First-principles data

compound; space group; theory; result; expt.
KSmB4O8; P21212; r²SCAN; E_f -2.81 eV/atom; -
GdPdP; P63/mmc; r²SCAN; "highest magnetic moment on any atom 7.06 Bohr magnetons; saturation magnetisation μ_0M_s 1.43 T; Fermi-level spin polarization magnitude 68 %; energy change from FM to the most stable non-FM ordering 5 meV per magnetic atom"; -
Ca2MnO3; Immm; r2SCAN+U; mean atomic volume 12.8 Å3/atom; -
MnCN₂; #194; r²SCAN; magnetic moment 0.00 μB/atom; -
BaCu₂F₈; #97; DD-r2SCANH with spin-orbit coupling; theoretical VBM–CBM gap 7.29 eV; -
RbLiHfTe₃; #11; r2SCAN+rVV10; E_f -1.14 eV/atom; -
CoMn₂Br₆; #58; r2SCAN+U; magnetic moment 0.00 μB/atom; -
Heusler TmAu₂In; #225; GGA-PBE; mean atomic volume 21.0 Å3/atom; volume 20.14 Å³/atom (diffraction)